Calculations on monoclinic FeCrO2(OH)2 (P21/c) with DFT (r2SCAN) yield a V/N of 7.9 Å³/atom. Calculations on trigonal Li6BeSi2 (P3m1) with DFT-PBE yield a V/N of 13.3 Å³/atom. With DFT (r2SCAN), we obtain for YbBi2O4I (P4/mmm) a V/N of 18.2 Å³/atom. When YbBi2O4I (P4/mmm) is measured, the volume is 17.92 Å³/atom (diffraction). Calculations on Zr3TiFe8 (R3m) with DFT (r2SCAN) yield a V/N of 14.5 Å³/atom. Calculations on orthorhombic Ca5IrHg2 (Fmmm) with DFT (r2SCAN) yield a V/N of 28.7 Å³/atom. With r2SCAN+rVV10, we obtain for Sr2FeSbO6 (Fm-3m) a V/N of 12.4 Å³/atom. Calculations on rhombohedral SiBCP (R3m) with DFT-PBE yield a V/N of 11.2 Å³/atom. Calculations on YbPt (Pm-3m) with DFT-PBE yield a V/N of 21.0 Å³/atom. When YbPt (Pnma) is measured, the volume is 20.63 Å³/atom (diffraction). Calculations on triclinic BaHB2O4(OH) (P1) with DFT (r2SCAN) yield a V/N of 10.7 Å³/atom. In the lab, BaHB2O4(OH) (P2/c) shows a volume of 9.91 Å³/atom (293 K, diffraction). Calculations on orthorhombic BaAs (Pnma) with DFT-PBE yield a V/N of 32.1 Å³/atom. Calculations on orthorhombic GdPt8Sn (Amm2) with DFT (r2SCAN) yield a V/N of 16.6 Å³/atom. Calculations on CuFeO(AsO4) (C2/c) with r2SCAN+U yield a V/N of 11.5 Å³/atom. With r2SCAN+rVV10, we obtain for hexagonal K3Th2Cl9 (P63/mmc) a V/N of 31.7 Å³/atom. With r2SCAN+U+rVV10, we obtain for CrVCl4 (C2/c) a V/N of 22.2 Å³/atom. With DFT (r2SCAN), we obtain for trigonal U9C3P2S4 (P31m) a V/N of 20.1 Å³/atom. With HSEsol, we obtain for tetragonal thallium indium ditelluride a V/N of 31.9 Å³/atom. In the lab, it shows a volume of 32.38 Å³/atom (diffraction). With DFT (r2SCAN), we obtain for trigonal MnFe2CoRh2 (P-3m1) a V/N of 13.1 Å³/atom. Calculations on orthorhombic Ni19O21 (Immm) with r2SCAN+U yield a V/N of 9.4 Å³/atom. Calculations on hexagonal YFe3Co2 (P6/mmm) with DFT (r2SCAN) yield a V/N of 14.5 Å³/atom. With DFT (r2SCAN), we obtain for AuSn2P2 (R-3m) a V/N of 22.8 Å³/atom. With r2SCAN+rVV10, we obtain for orthorhombic CoTeO4 (Pnc2) a V/N of 10.9 Å³/atom. With DFT (r2SCAN), we obtain for tetragonal Y2Mn2GaGe3 (I-4m2) a V/N of 19.0 Å³/atom. With r2SCAN+U, we obtain for tetragonal iron(II) fluoride (FeF2) (I41/amd) a V/N of 15.5 Å³/atom. In the lab, FeF2 (P42/mnm) shows a volume of 12.16 Å³/atom (diffraction). With DFT (r2SCAN), we obtain for Ba(BF4)2 (Fm-3m) a V/N of 18.9 Å³/atom. Experimentally, Ba(BF4)2 (C2/m) has a volume of 12.61 Å³/atom (200 K, diffraction).